{"formula": "Sc2Y2GaSb5", "sg": "R-3m", "xc": "hybrid DFT (HSE06)", "remark": "doubtful: it includes the strain energy of another functional's geometry", "formation energy per atom [eV/atom]": -0.90}
{"formula": "Y4SnSbS2", "sg": "P2/m", "xc": "DFT (r2SCAN)", "theoretical E_gap [eV]": 0.00}
{"formula": "MnIrCoAl", "sg": "P4/nmm", "xc": "PET-OMat-S (machine-learned potential)", "G_Hill [GPa]": 81.91, "Young's modulus E in the Hill approximation [GPa]": 216.0, "single-crystal elastic constant C11 [GPa]": 338.7, "single-crystal elastic constant C12 [GPa]": 99.01, "single-crystal elastic constant C13 [GPa]": 161.7, "single-crystal elastic constant C33 [GPa]": 261.3}
{"formula": "Fe3Se2", "sg": "Cmcm", "xc": "DFT (PBEsol)", "formation energy per atom [eV/atom]": -0.02}
{"formula": "Sr4Al2Ge2BiAs", "sg": "Pm", "xc": "DFT (PBEsol)", "D(E) averaged from about 0.2 eV below to about 0.2 eV above EF [states/eV per atom]": 0.255}
{"formula": "NbAu", "sg": "P4/mmm", "case": "+1% biaxial strain in the (001) plane", "xc": "optB88-vdW", "D(E) averaged from about 0.2 eV below to about 0.2 eV above EF [states/eV per atom]": 0.844, "average Fermi velocity [10⁵ m/s]": 5.227, "strain-induced change in total energy [meV atom⁻¹]": 1.159, "mean in-plane normal stress in the tension-positive convention [GPa]": 1.258}
{"formula": "monoclinic BaBiO3", "sg": "C2/m", "case": "+1.5% uniaxial strain along [001]", "xc": "DFT (r2SCAN)", "first-shell Bi bond distance (max.) [Å]": 2.311, "average strain perpendicular to the loading direction [%]": -0.477}
{"formula": "BaCaHf2O6", "sg": "Fm-3m", "xc": "hybrid DFT (HSE06)", "theoretical Eg (direct) [eV]": 5.249}
{"formula": "Ti3FeS6", "sg": "R-3", "xc": "mBEEF", "remark": "doubtful: it includes the strain energy of another functional's geometry", "formation energy per atom [eV/atom]": -1.23}
{"formula": "PdCo2PtGe2", "sg": "Amm2", "case": "P = 3 GPa", "xc": "MACE-MPA-0 (machine-learned potential)", "mean atomic volume [A^3/atom]": 13.6}
{"formula": "TaRhAu", "sg": "I4mm", "xc": "DFT (r2SCAN)", "D(E) averaged from about 0.2 eV below to about 0.2 eV above EF [states/eV per atom]": 0.535, "average Fermi velocity [10⁵ m/s]": 3.887}
{"formula": "Lu3O8", "sg": "P-62m", "xc": "DFT (r2SCAN)", "D(E) averaged from about 0.4 eV below to about 0.4 eV above EF [states/eV per atom]": 0.787}
{"formula": "K4Cu2AsSb", "sg": "Amm2", "case": "-1% strain applied along the [100] axis", "xc": "DFT (PBEsol)", "effective mass of electrons [m0]": 0.36}
{"formula": "Ag8Ni", "sg": "I4/mmm", "xc": "EAM (force field)", "G_Hill [GPa]": 35.11, "Young's modulus E in the Hill approximation [GPa]": 95.32, "single-crystal elastic constant C11 [GPa]": 168.8, "single-crystal elastic constant C12 [GPa]": 65.86, "single-crystal elastic constant C13 [GPa]": 99.32, "single-crystal elastic constant C33 [GPa]": 137.5}
{"formula": "Zr3SSe5", "sg": "Cm", "xc": "rev-vdW-DF2", "mean atomic volume [A^3/atom]": 24.7}
{"formula": "In3Al2Sb2As3", "sg": "Imm2", "xc": "PET-MAD-S 1.6+D3(BJ) (machine-learned potential)", "formation energy per atom [eV/atom]": -0.33}
{"formula": "CaLaPt2Si4", "sg": "Amm2", "xc": "DFT (r2SCAN)", "ρ [g/cc]": 7.367, "average nearest-neighbor distance ⟨dNN⟩ [Å]": 2.615, "cell parameter a [Å]": 4.184, "unit-cell parameter b [Å]": 4.320, "lattice parameter c [Å]": 17.00, "mean distance d_avg of the 5 nearest atoms from the Pt site [Å]": 2.439}
{"formula": "TiPdGe", "sg": "P-6m2", "xc": "DFT (PBEsol)", "theoretical E_gap [eV]": 0.00}
{"formula": "Ni3Au4", "sg": "I4/mmm", "case": "spins alternating (110) planes", "xc": "DFT (r2SCAN)", "D(E) averaged from about 0.4 eV below to about 0.4 eV above EF [states/eV per atom]": 1.173, "largest atomic spin magnetic moment [μ_B]": 0.000}
{"formula": "MgHgZn2S3Se", "sg": "Cm", "xc": "hybrid DFT (HSE06)", "effective mass of electrons [m0]": 0.17}
{"formula": "C6H12N2O4", "sg": "P-1", "xc": "PBEsol+D3(BJ)", "mean atomic volume [A^3/atom]": 7.9, "expt.": "volume = 8.17 Å³/atom (120 K, diffraction)"}
{"formula": "V2RuPt", "sg": "Cmmm", "xc": "WC", "D(E) averaged from about 0.4 eV below to about 0.4 eV above EF [states/eV per atom]": 0.838}
{"formula": "SrIr4P3", "sg": "P4/mmm", "xc": "DFT (r2SCAN)", "formation energy per atom [eV/atom]": -0.76}
{"formula": "tetragonal calcium disilicide", "xc": "DFT-LDA", "mean atomic volume [A^3/atom]": 19.4, "expt.": "CaSi2 (P-3m1): volume = 22.25 Å³/atom (diffraction)"}
{"formula": "Nb2MnTe4", "sg": "C2/m", "case": "spins 120° spiral", "xc": "DFT (r2SCAN)", "total magnetic moment per atom [μB per atom]": 0.00}
{"formula": "Ta4VWMn2", "sg": "P4/mmm", "xc": "DFT (r2SCAN)", "D(E) averaged from about 0.2 eV below to about 0.2 eV above EF [states/eV per atom]": 0.625}
{"formula": "Cr2Co", "sg": "Fd-3m", "case": "with the lattice vectors of Cr2Ru", "xc": "PBEsol+SOC", "D(E) averaged from about 0.2 eV below to about 0.2 eV above EF [states/eV per atom]": 1.097, "largest atomic spin magnetic moment [μ_B]": 0.776, "maximum absolute m_orb over all atomic sites [μ_B]": 0.028}
{"formula": "In5GaP6", "sg": "P3m1", "case": "-2% (0001) biaxial strain", "xc": "DFT (r2SCAN)", "mean atomic volume [A^3/atom]": 24.1}
{"formula": "Mg4Hf4Cu3AgAu4", "sg": "P-43m", "xc": "DFT (PBEsol)", "formation energy per atom [eV/atom]": -0.38}
{"formula": "LuIn2BiTe4", "sg": "P2/m", "xc": "hybrid DFT (HSE06)", "remark": "doubtful: so small a gap may close between the k-points", "theoretical E_gap [eV]": 0.02}
{"formula": "TiMnAs", "sg": "P-62m", "case": "parallel spin configuration", "xc": "v2-sregTM", "remark": "doubtful: the average over energy may be far from the value at the Fermi level itself, and can even change the other way", "D(E) averaged from about 0.2 eV below to about 0.2 eV above EF [states/eV per atom]": 0.585}
{"formula": "C10H14O4Pd", "sg": "P-1", "xc": "rVV10", "remark": "doubtful", "effective mass of electrons [m0]": 6.48}